Computed values

As<sub>2</sub>BaCoFe [I-4m2], (1 0 0) face, 3.9 Å thick by DFT (PBE) (remark: doubtful) => calculated electronic band gap 0.0 eV
GeSc<sub>2</sub>Se<sub>2</sub>Te<sub>2</sub> [Imm2], (1 0 0) face, 5.6 Å thick by DFT (PBEsol) => electron affinity 4.2 eV
MoS<sub>3</sub>TeV [P3m1], neutral S-on-Mo antisite defect (S<sub>Mo</sub>), 24-atom supercell, elemental reference states by revTPSS (remark: doubtful: it includes the strain energy of another functional's geometry) => formation enthalpy 4.4 eV
IrPt<sub>4</sub> [I4/m], (0 0 1) face, 5.9 Å thick by DFT (PBE) => mean distance to the closest neighbouring atom 2.712 Å, slab thickness d between the centres of the outermost atoms 3.847 Å, minimum interatomic distance 2.689 Å
CrGeTe<sub>3</sub> [R-3], 2D slab, 2L by PBE+rVV10L+U => maximum spin magnetic moment on a single atom 3.593 Bohr magnetons
TiSnS4 [C2/m] by PBE+D3(BJ) => atomic volume 20 Å³ per atom
AuTlSe2 [I-4m2], (100) surface, 9.2 Å film by PET-MAD-S 1.6 (machine-learned potential) => surface energy -0.1 J m⁻²
GeNi<sub>4</sub>Si [Pmn2<sub>1</sub>], (1 0 0) face, 5.6 Å thick by DFT-LDA => average DOS within approximately ±0.2 eV of the Fermi level 0.668 states/eV per atom
RhCo [R-3m], (11-20) surface, 7.8 Å film by DFT (PBE) (remark: doubtful: it includes the strain energy of another functional's geometry) => surface energy 2.2 J m⁻²
fluorite-type Al2Cu [Fm-3m], (110) surface, 6.1 Å film by PBEsol+D3 (remark: doubtful) => average DOS within approximately ±0.2 eV of the Fermi level 0.411 states/eV per atom
I<sub>3</sub>P<sub>3</sub>Sb<sub>4</sub>, 2D slab by DFT (PBE) => mean distance to the closest neighbouring atom 2.747 Å, out-of-plane distance between the outermost atoms 6.489 Å, a-axis lattice constant 4.092 Å, cell length b 9.549 Å, average distance between Sb and its 3 nearest neighbours 2.712 Å
zincblende AlN, (1 1 0) face, 6.2 Å thick by HSE06@PBE => calculated direct gap E<sub>g</sub>,dir 3.997 eV; vs experimental value: AlN (F-43m): smallest direct gap = 5.93 eV (film, spectroscopic ellipsometry)